Simulation summary

Q: What does SCAN+rVV10 give for ZrMo₂O₈ (zirconium molybdenum oxide) in P3̄m1, trigonal?
A: The orientationally averaged effective hole mass (harmonic average) is 3.009 m₀.

Q: What does r2SCAN meta-GGA give for Ca₃HfTiO₇ (calcium hafnium titanium oxide) in I4mm, tetragonal?
A: The CBM effective mass is 0.71 m₀.

Task: estimate the HSE06 hybrid DFT result for Ba2CdS3 in P-3m1 (remark: doubtful).
Answer: orientationally averaged effective hole mass (harmonic average) 0.743 m₀

Task: estimate the SevenNet-0 (machine-learned potential) result for Ag₂ZnCl₄ (silver zinc chloride) in Ama2, orthorhombic.
Answer: maximum zone-centre phonon frequency ω_max of the modelled cell 259.7 cm^-1 and energy per atom referenced to the I4̄ atomic arrangement 19.58 meV atom⁻¹

Q: What does HSE06 hybrid DFT give for Sc₂S₃ (scandium sulfide) in Fddd, orthorhombic (-0.8% axial strain in the [001] direction) (remark: doubtful)?
A: The CBM effective mass is 0.45 m₀.

Task: estimate the HSE06 hybrid DFT result for Na₂InGaTe₄ (sodium indium gallium telluride) in Fmm2, orthorhombic.
Answer: computed Eg 1.2 eV

Q: What does PBEsol+SOC give for PrNiGe in P63/mmc?
A: The DOS near EF (about ±0.2 eV) is 2.711 states/eV per atom, the maximum site-projected spin moment is 1.677 μ_B and the magnitude of the largest atomic orbital magnetic moment is 1.288 μ_B.

Task: estimate the HSE06 hybrid DFT result for Ba₂MnNbO₆ (barium manganese niobium oxide) in Fm3̄m, cubic (magnetic ordering: ferromagnetic).
Answer: maximum site-projected spin moment 3.880 μ_B

Task: estimate the DFT (PBEsol) result for Ba₂Mg₄Si₃GeO₁₄ in Pm, monoclinic.
Answer: CBM effective mass 0.44 m₀

Task: estimate the DFT (PBEsol) result for Ti₃B₂O in C2/m, monoclinic.
Answer: DOS near EF (about ±0.4 eV) 0.293 states/eV per atom, VRH shear modulus G 116.7 GPa, Hill-averaged Young's modulus 295.0 GPa, Hill-averaged Poisson ratio 0.264, aggregate compressional wave velocity VP 8.734 km/s and polycrystalline transverse sound velocity 4.949 km/s

Q: What does MACE-MPA-0 (machine-learned potential) give for Ni2Mn in P-3m1 (remark: not the ground state; without LO-TO splitting)?
A: The ω_max(Γ) is 232 cm^-1.

Q: What does r²SCAN+rVV10 give for C₈H₇Cl₄N₂O₂ in P2₁/m, monoclinic (at p = 4.5 GPa)?
A: The DOS near EF (about ±0.4 eV) is 0.034 states/eV per atom.

Q: What does PET-MAD-S 1.6 (machine-learned potential) give for the Ag-Sn compound AgSn in P6₃/mmc, hexagonal?
A: The energy per atom referenced to the CsCl-type structure is -97.08 meV atom⁻¹.

Q: What does MACE-MPA-0 (machine-learned potential) give for Lu₈AsPS₄ in Amm2, orthorhombic?
A: The lowest zone-center optical phonon frequency (negative if imaginary) is -58.27 cm^-1.

Q: What does r²SCAN+D3(BJ) give for C₂₆H₁₂Cl₄GaSe₁₄ in P2₁/m, monoclinic?
A: The E_form is 0.1 eV/atom.

Q: What does r2SCAN meta-GGA give for Na2InAlTe4 in I-4?
A: The E_form is -0.8 eV/atom.

Q: What does DFT (PBEsol) give for TiMo2Mn in F-43m?
A: The lattice constant a is 6.076 Å, the theoretical density is 8.725 g/cm3 and the avg. NN distance rNN is 2.631 Å.

Q: What does r²SCAN+D3(BJ) give for S in P4₁2₁2, tetragonal (at p = 4 GPa)?
A: The V/N is 20 Å³/atom.
Measurements on S (Fddd) at ambient pressure find a volume of 25.52 Å³/atom (diffraction).

Q: What does HSE06+D3(BJ) give for C14H14N4O4 in P-1 (at 4 GPa)?
A: The computed minimum vertical band gap is 3.084 eV.

Q: What does PET-OMat-S (machine-learned potential) give for VSe (vanadium selenide) in P6₃/mmc, hexagonal (remark: not the ground state)?
A: The V/N is 18 Å³/atom.
Experiment gives it a volume of 16.59 Å³/atom (diffraction).

Task: estimate the r2SCAN meta-GGA result for PbZrO₃ (lead zirconium oxide) in P2₁/m, monoclinic (+2.4% axial strain in the [010] direction).
Answer: CBM effective mass 0.71 m₀

Q: What does PBEsol+SOC give for EuSi₂ (europium silicide) in I4₁/amd, tetragonal?
A: The net magnetic moment μ is 2.3 μB per atom.

Task: estimate the rigid-ion Morse (force field) result for ZrTiO₄ (zirconium titanium oxide) in P2₁, monoclinic (strained +1.12% in shear between [010] and [001]) (remark: doubtful).
Answer: strain energy 0.523 meV atom⁻¹ and σ_shear 1.399 GPa

Q: What does GFN1-xTB (tight binding) give for Sn3Ge2Si7 in P3m1 (+2% biaxial strain in the (11-20) plane)?
A: The V/N is 25 Å³/atom.

Task: estimate the DFT (PBEsol) result for TiNi5 in Cmmm.
Answer: Debye temperature from elastic constants 497.0 K

Task: estimate the HSE06 hybrid DFT result for Ba₄Ir₄Ga₂SiGe in I4mm, tetragonal.
Answer: DOS near EF (about ±0.4 eV) 0.487 states/eV per atom

Q: What does r2SCAN meta-GGA give for W3GaC2 in P63/mmc (on the lattice of Ta3GaC2)?
A: The DOS near EF (about ±0.4 eV) is 0.618 states/eV per atom.

Task: estimate the DFT (PBEsol) result for Pd7AuIn4 in P-6m2.
Answer: V/N 17 Å³/atom

Q: What does BEEF-vdW give for the Co-Pd compound CoPd₄ in I4/mmm, tetragonal (magnetic ordering: UUD)?
A: The net magnetic moment μ is 0.2 μB per atom.

Q: What does r²SCAN+D3(BJ) give for C₂₀H₁₀N₂ in P1̄, triclinic (at p = 3 GPa)?
A: The maximum distance from H to its first-shell neighbors is 1.083 Å and the relative volume change is -12.91 %.

Task: estimate the SOGGA result for Pb₂CdS₂Se in Immm, orthorhombic (remark: doubtful: it includes the strain energy of another functional's geometry).
Answer: energy per atom referenced to the Imm2 atomic arrangement 3.299 meV atom⁻¹

Task: estimate the r²SCAN+D3(BJ) result for C₁₆H₈N₂ in P1̄, triclinic (at p = 0.5 GPa).
Answer: computed Eg 1.5 eV